DFT results

When Ti8C3O3N (R-3m) is calculated with DFT-r2SCAN, the volume is 10.5 Å³/atom.
When C14H20N2O10 (P-1) is calculated with r2SCAN+rVV10, the volume is 8.4 Å³/atom. Experimentally, it has a volume of 9.09 Å³/atom (298 K, diffraction).
We ran DFT-r2SCAN on Y2WCrC3 (Cm) and found that its volume is 14.3 Å³/atom.
When BaCa2LaTe4 (P2/m) is calculated with r2SCAN+rVV10, the volume is 34.8 Å³/atom.
We ran DFT-r2SCAN on Ho5Si3B (P6_3/mcm) and found that its volume is 21.8 Å³/atom.
When NaAgZn2Cl6 (C2/c) is calculated with r2SCAN+rVV10, the volume is 23.6 Å³/atom.
We ran r2SCAN+U on Mn3NbO8 (Cc) and found that its volume is 11.2 Å³/atom.
We ran r2SCAN+rVV10 on C2H8CuMoN2O4 (P2_1/c) and found that its volume is 9.1 Å³/atom. In experiments on it, the volume is 9.54 Å³/atom (303 K, diffraction).
When K3YAs2S8 (C2/c) is calculated with r2SCAN+rVV10, the volume is 26.7 Å³/atom.
When CrPd2Au6 (C2/m) is calculated with DFT-r2SCAN, the volume is 16.6 Å³/atom.
We ran r2SCAN+U+rVV10 on Cs3RbMn2Cl9 (P-3m1) and found that its volume is 30.1 Å³/atom.
We ran r2SCAN+rVV10 on K2LaCeTe4 (P2/m) and found that its volume is 38.0 Å³/atom.
When Li2BeCl4 (I-42m) is calculated with DFT-r2SCAN, the volume is 21.7 Å³/atom.
We ran DFT-r2SCAN on TaVMo6 (P4/mmm) and found that its volume is 15.6 Å³/atom.
When YNiRh (Imma) is calculated with DFT-r2SCAN, the volume is 16.3 Å³/atom.
When CaSnS3 (P2_1/c) is calculated with r2SCAN+rVV10, the volume is 25.7 Å³/atom.
When Y4IrZn3 (P4/mmm) is calculated with DFT-r2SCAN, the volume is 21.9 Å³/atom.
When PtPS (P2_13) is calculated with DFT-r2SCAN, the volume is 16.6 Å³/atom.
When Cs2IBr (R-3m) is calculated with r2SCAN+rVV10, the volume is 51.5 Å³/atom.
We ran r2SCAN+U on K2NpSnO6 (Fm-3m) and found that its volume is 14.1 Å³/atom.
When TaGa (Cmcm) is calculated with DFT-r2SCAN, the volume is 16.2 Å³/atom.
When Am4OBr6 (P6_3mc) is calculated with r2SCAN+rVV10, the volume is 27.6 Å³/atom.
When ZnSnP4O12 (C2/c) is calculated with DFT-r2SCAN, the volume is 13.6 Å³/atom.
We ran DFT-r2SCAN on Sc2Mn4Fe3C3 (C2/c) and found that its volume is 11.7 Å³/atom.